carobbiite (potassium fluoride) by DFT (LDA) -> modulus of rigidity (Hill average) 21.15 GPa, Young's modulus (Voigt–Reuss–Hill average) 54.64 GPa, elastic constant C<sub>11</sub> 96.49 GPa, elastic constant C<sub>12</sub> 17.37 GPa, elastic constant C<sub>44</sub> 13.52 GPa [observed: shear modulus 16.88 GPa (rock salt, 298 K, Hill average of single-crystal constants, ultrasonic pulse), Young's modulus 41 GPa, C11 65.8 GPa (rock salt, single crystal), C12 14.6 GPa (NaCl type, single crystal, 298 K), C44 12.8 GPa (rock salt, single crystal)]
rock salt caesium hydride [Fm-3m, no. 225] by DFT-PBEsol -> modulus of rigidity (Hill average) 7.54 GPa, Young's modulus (Voigt–Reuss–Hill average) 18.17 GPa, elastic constant C<sub>11</sub> 26.50 GPa, elastic constant C<sub>12</sub> 2.12 GPa, elastic constant C<sub>44</sub> 5.41 GPa
KInBr2 [P-3m1] by PET-OMAD-S (machine-learned potential) -> modulus of rigidity (Hill average) 5.66 GPa, Young's modulus (Voigt–Reuss–Hill average) 15.33 GPa, elastic constant C<sub>11</sub> 20.99 GPa, elastic constant C<sub>12</sub> 15.30 GPa, elastic constant C<sub>13</sub> 14.70 GPa, elastic constant C<sub>33</sub> 28.88 GPa
Hg<sub>3</sub>ZnS<sub>2</sub>Se<sub>2</sub> [P3m1, no. 156] by MACE-MPA-0 (machine-learned potential) -> modulus of rigidity (Hill average) 12.86 GPa, Young's modulus (Voigt–Reuss–Hill average) 35.13 GPa, elastic constant C<sub>11</sub> 57.01 GPa, elastic constant C<sub>12</sub> 36.44 GPa, elastic constant C<sub>13</sub> 31.13 GPa, elastic constant C<sub>33</sub> 85.67 GPa
germanium (Ge) by GFN1-xTB (tight binding) -> modulus of rigidity (Hill average) 33.61 GPa, Young's modulus (Voigt–Reuss–Hill average) 86.81 GPa, elastic constant C<sub>11</sub> 104.7 GPa, elastic constant C<sub>12</sub> 51.68 GPa, elastic constant C<sub>44</sub> 39.41 GPa, Poisson's ratio (Voigt–Reuss–Hill average) 0.291 [observed: shear modulus 56.46 GPa, Young's modulus 138 GPa, C11 129 GPa (cubic, single crystal, 298 K), C12 48.3 GPa (single crystal, 300 K), C44 67.1 GPa (single crystal, 298 K), Poisson's ratio 0.207 (isotropic average of measured elastic constants)]
YGa<sub>2</sub>AlN<sub>4</sub> [P2/m, no. 10], on the lattice of YSc2AlN4 by DFT (LDA) -> modulus of rigidity (Hill average) 63.36 GPa, Young's modulus (Voigt–Reuss–Hill average) 164.0 GPa, Poisson's ratio (Voigt–Reuss–Hill average) 0.294, v<sub>L</sub> (polycrystal) 6.123 km/s, S-wave velocity of the polycrystalline material 3.307 km/s
SbTe<sub>2</sub>I [Pmma, no. 51] by PET-MAD-S 1.6 (machine-learned potential) -> modulus of rigidity (Hill average) 8.22 GPa, Young's modulus (Voigt–Reuss–Hill average) 21.95 GPa, Poisson's ratio (Voigt–Reuss–Hill average) 0.335, v<sub>L</sub> (polycrystal) 2.444 km/s, S-wave velocity of the polycrystalline material 1.217 km/s, θ<sub>D</sub> from the mean sound velocity 121.2 K
CoRu [Cmcm, no. 63] by PET-OMat-S (machine-learned potential) -> modulus of rigidity (Hill average) 123.5 GPa, Young's modulus (Voigt–Reuss–Hill average) 313.8 GPa, Poisson's ratio (Voigt–Reuss–Hill average) 0.271, v<sub>L</sub> (polycrystal) 5.982 km/s, S-wave velocity of the polycrystalline material 3.355 km/s, θ<sub>D</sub> from the mean sound velocity 484.1 K